WC gives a 2D form of SnTiS₄ (on the lattice of ZrSnS4) a theoretical min. direct gap of 0.604 eV.
DFT (r2SCAN) predicts that GaInSc₂O₆ in R3 (+0.5% biaxial strain in the (0001) plane) has an electron effective mass m* of 0.43 m_e.
PET-OMAD-S (machine-learned potential) gives VTa₂N₃ in P-6 (+1.6% uniaxial strain along [1-100], other dimensions held) a strain energy per atom of 4.222 meV per atom and a uniaxial tensile stress (negative in compression) of 7.699 GPa.
Experiment gives AlScO3 (Pnma) at ambient pressure a volume of 9.30 Å³/atom (diffraction). rigid-ion Morse (force field) predicts that AlScO₃ in R3c (at 6 GPa) has a mean atomic volume of 9.8 Å³/atom.